DFT results

Crystal; Symmetry; System; Theory; Remark; Result; expt.
CaCdPH; P63mc; -; r2SCAN meta-GGA; -; "lattice constant a 4.238 Å; lattice constant c 9.781 Å"; -
Sc3Ir2Ni; P-3m1; palladium at the iridium position (site 2 of 3), 1 of 12 replaced; r2SCAN meta-GGA; -; "lattice constant a 4.526 Å; lattice constant c 11.07 Å; mean distance from the doped site to its 8 nearest neighbours 2.802 Å; change in volume per atom 0.390 %"; -
petedunnite (CaZnSi2O6); C2/c; -; HSE06 hybrid DFT; -; "lattice constant a 9.854 Å; lattice constant b 9.003 Å; lattice constant c 5.275 Å"; a = 9.796, b = 8.978, c = 5.251 Å (X-ray diffraction, on the paper's own axes)
ramsdellite TiO2; Pnma; Ca substituting for Ti, 6.25% Ca; DFT (PBEsol); -; "lattice constant a 9.468 Å; lattice constant b 2.989 Å; lattice constant c 4.963 Å; mean distance from the doped site to its 6 nearest neighbours 2.235 Å; change in volume per atom 3.708 %"; -
LaTiPO; P4/nmm; sulfur at the phosphorus position, 1 of 8 replaced; r2SCAN meta-GGA; -; "lattice constant a 4.084 Å; lattice constant c 8.999 Å; mean distance from the doped site to its 4 nearest neighbours 2.493 Å; change in volume per atom -0.629 %"; -
BaCa2Mg2In2; R-3m; -; r2SCAN meta-GGA; -; "lattice constant a 5.138 Å; lattice constant c 30.44 Å"; -
Cs4RbCuO2Se; P4/mmm; F substituting for O, 1 in 8; r2SCAN meta-GGA; -; "lattice constant a 5.914 Å; lattice constant c 9.136 Å; mean distance from the doped site to its nearest neighbour 1.864 Å; change in volume per atom 0.970 %"; -
perovskite Ti3AlC; -; zirconium at the titanium position, 1 of 24 replaced; r2SCAN meta-GGA; -; "lattice constant a 4.184 Å; mean distance from the doped site to its 2 nearest neighbours 2.194 Å; change in volume per atom 1.223 %"; -
Nb2WReSe8; Pmm2; indium at the rhenium position, 1 of 4 replaced; r2SCAN+D3(BJ); -; "lattice constant a 3.429 Å; lattice constant b 12.88 Å; lattice constant c 5.895 Å; mean distance from the doped site to its 6 nearest neighbours 2.725 Å; change in volume per atom 2.801 %"; -
CoNiCu2; P3m1; palladium at the cobalt position, 11.1% Pd-doped; DFT (PBEsol); -; "lattice constant a 2.488 Å; lattice constant c 8.204 Å; mean distance from the doped site to its 12 nearest neighbours 2.535 Å; change in volume per atom 1.340 %"; -
CaGaAsO; P6_3mc; -; HSE06 hybrid DFT; -; "lattice constant a 3.901 Å; lattice constant b 6.756 Å; lattice constant c 11.55 Å; density 4.380 g/cm³; mean distance to the nearest neighbour 2.128 Å; mean distance from Ga to its nearest neighbour 1.868 Å"; -
Ti2TaZn6; P6/mmm; magnesium at the zinc position, 1 of 18 replaced; r2SCAN meta-GGA; -; "lattice constant a 7.356 Å; lattice constant c 2.908 Å; mean distance from the doped site to its 3 nearest neighbours 2.488 Å; change in volume per atom 1.372 %"; -
TiMoSe3Te; P3m1; arsenic at the selenium position (site 2 of 3), 1 of 12 replaced; r2SCAN+rVV10; -; "lattice constant a 3.470 Å; lattice constant c 12.95 Å; mean distance from the doped site to its 3 nearest neighbours 2.511 Å; change in volume per atom -0.400 %"; -
NaInP; C2/m; -; r2SCAN meta-GGA; -; "lattice constant a 10.31 Å; lattice constant b 4.117 Å; lattice constant c 7.272 Å"; -
Sc2RuZn2; I4/mmm; -; r2SCAN meta-GGA; -; "lattice constant a 3.233 Å; lattice constant c 16.21 Å; density 6.308 g/cm³; mean distance to the nearest neighbour 2.694 Å; shortest distance between two atoms 2.621 Å"; -
Ag7Cu2; P-1; -; DFT (PBEsol); -; "lattice constant a 4.846 Å; lattice constant b 4.881 Å; lattice constant c 6.214 Å; density 10.47 g/cm³; mean distance to the nearest neighbour 2.707 Å; shortest distance between two atoms 2.668 Å"; -
C11b Cr2Al; I4/mmm; Si substituting for Cr, 1 in 18; r2SCAN meta-GGA; -; "lattice constant a 2.928 Å; lattice constant c 8.648 Å; mean distance from the doped site to its 4 nearest neighbours 2.449 Å; change in volume per atom 0.094 %"; -
Pt4Pd3Ni; C2/m; -; r2SCAN meta-GGA; -; "lattice constant a 8.743 Å; lattice constant b 3.870 Å; lattice constant c 7.773 Å"; -
InGaAl4As6; Pm; -; r2SCAN meta-GGA; -; "lattice constant a 7.044 Å; lattice constant b 4.062 Å; lattice constant c 9.946 Å"; -
Co2PdNi2; -; (10-11) film, about 9 Å thick (on the ordered crystal's own axes); DFT (PBEsol); -; "lattice constant a 2.539 Å; lattice constant b 20.45 Å; mean distance to the nearest neighbour 2.411 Å; height between the outermost atoms 7.788 Å"; -
CrPO5; -; two-dimensional structure; r2SCAN meta-GGA; -; "lattice constant a 5.790 Å; height between the outermost atoms 5.827 Å"; -
Co2Hf3Ge4; C2/m; silicon at the germanium position (3-fold site), 1 of 16 replaced; r2SCAN meta-GGA; doubtful: the cells may be in different spin or electronic states, so their differences needn't come from the stated change; "lattice constant a 9.929 Å; lattice constant b 4.014 Å; lattice constant c 7.624 Å; mean distance from the doped site to its 3 nearest neighbours 2.259 Å; change in volume per atom 0.029 %"; -
CsRbTe3; Cc; selenium at the tellurium position (5-fold site), 1 of 18 replaced; DFT (PBEsol); -; "lattice constant a 8.351 Å; lattice constant b 11.80 Å; lattice constant c 8.241 Å; mean distance from the doped site to its 2 nearest neighbours 2.634 Å; change in volume per atom -0.471 %"; -
BaSrGa6Al2; P4mm; -; r2SCAN meta-GGA; -; "lattice constant a 4.508 Å; lattice constant c 10.82 Å; density 5.265 g/cm³; mean distance to the nearest neighbour 2.781 Å; mean distance from Al to its 5 nearest neighbours 2.637 Å"; -
SnGe5; P3m1; -; r2SCAN meta-GGA; -; "lattice constant a 4.112 Å; lattice constant c 20.36 Å"; -
Sr3RuFe2O9; P-3m1; iridium at the iron position, 1 of 6 replaced; r2SCAN meta-GGA; -; "lattice constant a 5.523 Å; lattice constant c 6.772 Å; mean distance from the doped site to its 6 nearest neighbours 1.950 Å; change in volume per atom 1.508 %"; -
Sr2CuO2ClBr; I4mm; La substituting for Sr (site 1 of 2), 1 in 10; r2SCAN meta-GGA; -; "lattice constant a 3.985 Å; lattice constant c 16.80 Å; mean distance from the doped site to its 4 nearest neighbours 2.420 Å; change in volume per atom 0.754 %"; -
YRh2PtB; P2/m; hafnium at the yttrium position, 1 of 6 replaced; r2SCAN meta-GGA; -; "lattice constant a 4.191 Å; lattice constant b 4.204 Å; lattice constant c 4.204 Å; mean distance from the doped site to its 12 nearest neighbours 2.889 Å; change in volume per atom -0.635 %"; -
hexagonal palladium monotelluride; -; sodium at the palladium position, 1 of 16 replaced; r2SCAN meta-GGA; -; "lattice constant a 4.191 Å; lattice constant c 5.808 Å; mean distance from the doped site to its 8 nearest neighbours 2.954 Å; change in volume per atom 1.660 %"; -
CaTlI3; -; Pb substituting for Tl in a sheet, 1 in 6; HSE06 hybrid DFT; -; "lattice constant a 4.595 Å; lattice constant b 12.74 Å; height between the outermost atoms 4.484 Å; mean distance from the doped site to its 5 nearest neighbours 3.465 Å; change in area per atom -1.311 %"; -
Ca4GaSb; P4/mmm; -; r2SCAN meta-GGA; -; "lattice constant a 5.212 Å; lattice constant c 7.434 Å"; -
MgAl10O16; R3m; fluorine at the oxygen position (site 1 of 8), 1 of 16 replaced; r2SCAN meta-GGA; -; "lattice constant a 5.723 Å; lattice constant c 27.25 Å; mean distance from the doped site to its 4 nearest neighbours 2.068 Å; change in volume per atom 3.349 %"; -